SiGe7 (space group Pmm2), +1.5% shear strain between [100] and [010]
functional: HSEsol
calculated energy band gap: 0.59 eV

tetragonal Mn<sub>3</sub>Al (space group I4/mmm), biaxial ε<sub>∥</sub> = -2%, (001) plane
functional: DFT (PBEsol)
volume per atom: 11.8 Å3/atom

orthorhombic Ba<sub>3</sub>HfTi<sub>2</sub>O<sub>9</sub> (space group Amm2), +1% uniaxial strain parallel to [001]
functional: DFT (PBE)
volume per atom: 13.8 Å3/atom

FeCoPdNi (space group Pmmm)
functional: DFT (PBE)
net spin moment: 1.38 Bohr magnetons per atom
experiment: Fe0.25Co0.25Ni0.25Pd0.25 (alloy, Fm-3m): saturation moment per atom = 1.478 μB (magnetization isotherm at 50 K)

cubic SnBr<sub>4</sub> (space group P-43m)
functional: r2SCAN+D3(BJ)
lattice constant a: 5.670 Å
mass density: 3.992 g/cm^3
average nearest-neighbor distance: 2.456 Å
experiment: SnBr4 (P21/c): density = 3.7 g/cm³ (298 K)

BaPbHf2O6 (space group P4/mmm), -3% biaxial strain in the (001) plane, other dimensions held
functional: DFT (LDA)
remark: doubtful
hole conductivity effective mass (directional harmonic mean): 1.432 m_0

orthorhombic ordered Hf<sub>0.5</sub>Zr<sub>0.5</sub>O<sub>2</sub> (space group Cmmm), +1.6% uniaxial strain parallel to [001]
functional: PET-OMat-S (machine-learned potential)
E(ε) − E(0): 3.639 meV per atom
σ (uniaxial, tension positive): 5.536 GPa

tetragonal Tl<sub>2</sub>LiBiCl<sub>6</sub> (space group P4/mmm), at the lattice parameters of Cs<sub>2</sub>LiBiCl<sub>6</sub>
functional: DFT (PBEsol)
lowest ω<sub>opt</sub>(Γ) (< 0 if imaginary): -28.85 cm^-1

Mn2SSe (space group P3m1), +1.6% biaxial strain in the (10-10) plane
functional: DFT (PBE)
remark: not the ground state
volume per atom: 24.9 Å3/atom

In5PAs4 (space group I-4), -3% uniaxial strain along [100], other dimensions held
functional: PET-MAD-S 1.6+D3(BJ) (machine-learned potential)
E(ε) − E(0): 6.643 meV per atom
σ (uniaxial, tension positive): -2.677 GPa

rhombohedral SrTiO<sub>2</sub> (space group R3m)
functional: DFT (PBEsol)
net spin moment: 0.25 Bohr magnetons per atom

trigonal ordered W<sub>0.5</sub>Mo<sub>0.5</sub>S<sub>1.5</sub>Se<sub>0.5</sub> (space group P3m1), biaxially strained by +2% in the (0001) plane, cell otherwise fixed
functional: HSE06@PBE
calculated energy band gap: 1.01 eV